Simulation summary

monoclinic ordered Hg₀.₇₅Zn₀.₂₅S (space group #8)
functional: r2SCAN+rVV10
calculated minimum direct band gap: 0.271 eV

RbNa2Bi (space group Fm-3m), (110) surface, 14.1 Å film
functional: r2SCAN meta-GGA
calculated minimum direct band gap: 0.281 eV

(010) monoclinic Ag₂SiTe₃ surface (space group #14), 3.6 Å thin film
functional: HSE06 hybrid DFT
calculated minimum direct band gap: 2.241 eV

(001) InLiSi₂O₆ clinopyroxene surface, 7.6 Å thin film
functional: GGA-PBEsol
calculated minimum direct band gap: 1.625 eV

monoclinic ordered Hf₀.₆Ti₀.₄S₂ (space group #12)
functional: HSE06+D3(BJ)
calculated minimum direct band gap: 1.264 eV

monoclinic ordered In₀.₂₅Ga₀.₇₅Se₀.₇₅S₀.₂₅ (space group #6), 2D slab, number of layers: 1
functional: PBEsol+D3(BJ)
calculated minimum direct band gap: 1.910 eV

Cs2ZrCl4Br2 (space group C2/m), (110) surface, 12.7 Å film
functional: HSEsol
calculated minimum direct band gap: 4.503 eV

RbSb (space group P21/c)
functional: HSE06 hybrid DFT
calculated minimum direct band gap: 1.193 eV
lab value: RbSb (P212121): band gap = 0.88 eV

monoclinic WO₂Cl₂ (space group #9), 2D slab, number of layers: 1
functional: HSE06 hybrid DFT
calculated minimum direct band gap: 3.388 eV
lab value: bulk WO2Cl2 (Cc): band gap = 2.8 eV (UV-vis diffuse reflectance)

(001) orthorhombic Sn₂HfSiO₈ surface (space group #71), 10.0 Å thin film
functional: HSE03
calculated minimum direct band gap: 2.926 eV

BeZnS2, (010) film, about 7 Å thick ({110} on the underlying cubic axes)
functional: HSEsol
calculated minimum direct band gap: 4.420 eV

(100) tetragonal Al₂TeSe₄ surface (space group #87), 11.2 Å thin film
functional: DFT-LDA
calculated minimum direct band gap: 1.078 eV

(010) monoclinic LaAcS₄ surface (space group #8), 10.3 Å thin film
functional: HSE06 hybrid DFT
calculated minimum direct band gap: 3.026 eV

(112̄0) rhombohedral SnLa₂MgO₆ surface (space group #148), 11.4 Å thin film
functional: HSE06 hybrid DFT
calculated minimum direct band gap: 4.336 eV

(101) α-WO₃ surface (space group #130), 6.6 Å thin film
functional: HSE03
calculated minimum direct band gap: 3.418 eV
lab value: bulk WO3 (P21/c): smallest direct gap = 3.5 eV (direct optical gap, photoelectrochemical)

(010) orthorhombic ordered Hg₀.₂₅Zn₀.₇₅S₀.₂₅Te₀.₇₅ surface (space group #38), 17.0 Å thin film
functional: HSE06 hybrid DFT
calculated minimum direct band gap: 0.996 eV